| Crystal | Symmetry | System | Theory | Remark | Result | experiment |
|---|---|---|---|---|---|---|
| hexagonal Ti2MgZnGa2 | P-6m2, No. 187 | 1 + 1 superlattice | LDA | - | density of states within about 0.4 eV of the Fermi level 0.543 states/eV per atom | - |
| trigonal HfTiS4 | P-3m1, No. 164 | 2 + 2 superlattice | v2-sregTM | - | density of states within about 0.4 eV of the Fermi level 0.388 states/eV per atom | - |
| orthorhombic LaYScGaC | Pmm2, No. 25 | 2 + 2 superlattice | r²SCAN | - | density of states within about 0.4 eV of the Fermi level 0.418 states/eV per atom | - |
| Y2BiO2 | I4/mmm | - | HSE06 | - | density of states within about 0.4 eV of the Fermi level 0.101 states/eV per atom | - |
| MoCo2Al3 | P4/mmm | - | r²SCAN | - | density of states within about 0.4 eV of the Fermi level 0.615 states/eV per atom | - |
| orthorhombic HfI2Cl | Ama2, No. 40 | - | optPBE-vdW | doubtful | density of states within about 0.4 eV of the Fermi level 0.523 states/eV per atom | - |
| WMoRuRh | P4mm | 1 + 1 superlattice | rSCAN | - | density of states within about 0.4 eV of the Fermi level 0.734 states/eV per atom | - |
| trigonal TiNbC | P3m1, No. 156 | 3 + 3 superlattice | r2SCAN+SOC | - | density of states within about 0.4 eV of the Fermi level 0.686 states/eV per atom | - |
| trigonal Ni2Ga2Al | P-3m1, No. 164 | - | LDA | - | density of states within about 0.4 eV of the Fermi level 0.276 states/eV per atom | - |
| orthorhombic CoNiSi | Pnma, No. 62 | - | r²SCAN | - | density of states within about 0.4 eV of the Fermi level 0.766 states/eV per atom | - |
| orthorhombic CrFePt2 | Pmm2, No. 25 | - | BEEF-vdW | not the ground state | density of states within about 0.4 eV of the Fermi level 1.074 states/eV per atom; spin polarisation near the Fermi level 0.08 %; largest spin moment on one atom 3.118 μB | - |
| ZrVPt4Ga2 | P-6m2 | 1 + 1 superlattice | mBEEF | - | density of states within about 0.4 eV of the Fermi level 0.459 states/eV per atom | - |
| Ti2Ge | I4/mcm | - | MS2 | doubtful: the average over energy may be far from the value at the Fermi level itself, and can even change the other way | density of states within about 0.4 eV of the Fermi level 0.597 states/eV per atom | - |
| rhombohedral Ta2Rh2Cu2Ni3Pt3 | R3m, No. 160 | 1 + 1 superlattice | PBEsol | - | density of states within about 0.4 eV of the Fermi level 0.997 states/eV per atom | - |
| trigonal Mo2C | P-3m1, No. 164 | - | HSE06 | - | density of states within about 0.4 eV of the Fermi level 0.406 states/eV per atom; shear modulus (Hill average) 173.0 GPa; Young's modulus (Hill average) 436.5 GPa; elastic constant C11 549.9 GPa; elastic constant C12 148.0 GPa; elastic constant C13 204.0 GPa | Mo2C (Pbcn): shear modulus 139 GPa (ultrasonic pulse-echo); Mo2C (phase not stated): Young's modulus 533.48 GPa (293 K) |
| Nb2Co3Si | P63/mmc | - | PBEsol | - | density of states within about 0.4 eV of the Fermi level 1.131 states/eV per atom | - |
| monoclinic Sc4Mn2Fe2Si3Ge | Pm, No. 6 | 2 + 2 superlattice | HSEsol | - | density of states within about 0.4 eV of the Fermi level 0.335 states/eV per atom; spin polarisation near the Fermi level -38.01 %; largest spin moment on one atom 3.916 μB | - |
| orthorhombic HfZr2Pt3 | Immm, No. 71 | - | r²SCAN | - | density of states within about 0.4 eV of the Fermi level 0.574 states/eV per atom | - |
| 1T-TaS2 | P-3m1, No. 164 | - | HSE06+D3(BJ) | - | density of states within about 0.4 eV of the Fermi level 0.363 states/eV per atom | - |
| trigonal CdZn2BiSb | P3m1, No. 156 | 1 + 1 superlattice | WC | - | density of states within about 0.4 eV of the Fermi level 0.322 states/eV per atom | - |
| MnNiN | P21212 | 2 + 2 superlattice | PBEsol | - | density of states within about 0.4 eV of the Fermi level 0.661 states/eV per atom; spin polarisation near the Fermi level -9.79 %; largest spin moment on one atom 1.518 μB | - |
| monoclinic Ti2CoRhCu2 | C2/m, No. 12 | 2 + 2 superlattice | r²SCAN | - | density of states within about 0.4 eV of the Fermi level 0.443 states/eV per atom | - |
| tetragonal USbTe | P4/nmm, No. 129 | - | r²SCAN | - | density of states within about 0.4 eV of the Fermi level 0.938 states/eV per atom; spin polarisation near the Fermi level 83.48 %; largest spin moment on one atom 2.642 μB | ordered moment 1.93 μB (tetragonal P4/nmm, single crystal, for U, magnetization) |
| tetragonal CuCo2Sn | P4/mmm, No. 123 | - | vdW-DF2 | - | density of states within about 0.4 eV of the Fermi level 1.265 states/eV per atom; spin polarisation near the Fermi level -56.68 %; largest spin moment on one atom 0.799 μB | - |
| tetragonal SrCaNb2O6 | P4/mmm, No. 123 | 1 + 1 superlattice | TASK | - | density of states within about 0.4 eV of the Fermi level 0.244 states/eV per atom | - |
| rock-salt ZrC | Fm-3m, No. 225 | - | AM05 | - | density of states within about 0.4 eV of the Fermi level 0.168 states/eV per atom | - |
| orthorhombic ScCoC2 | Amm2, No. 38 | - | PBEsol | - | density of states within about 0.4 eV of the Fermi level 0.434 states/eV per atom; shear modulus (Hill average) 106.3 GPa; Young's modulus (Hill average) 270.4 GPa; Poisson's ratio (Hill average) 0.271; longitudinal speed of sound in a polycrystal 8.068 km/s; transverse speed of sound in a polycrystal 4.520 km/s | - |
| tetragonal Ti2Ta2NbWCo2 | P-4m2, No. 115 | 1 + 1 superlattice | HSE06 | - | density of states within about 0.4 eV of the Fermi level 0.460 states/eV per atom | - |
| rhombohedral MoSe2F | R-3m, No. 166 | - | PBEsol | doubtful: the cell's symmetry or starting geometry may have kept it from a lower structure | density of states within about 0.4 eV of the Fermi level 0.504 states/eV per atom | - |
| trigonal NbMoCN | P-3m1, No. 164 | 2 + 2 superlattice | r²SCAN | - | density of states within about 0.4 eV of the Fermi level 0.514 states/eV per atom | - |
| tetragonal Ta2WFe | P4/mmm, No. 123 | - | r²SCAN | - | density of states within about 0.4 eV of the Fermi level 0.682 states/eV per atom; spin polarisation near the Fermi level 20.44 %; largest spin moment on one atom 1.817 μB; orbital moment of the most magnetic element 0.098 μB | - |
| TiNb2 | Cmcm | - | HISS | - | density of states within about 0.4 eV of the Fermi level 1.016 states/eV per atom | - |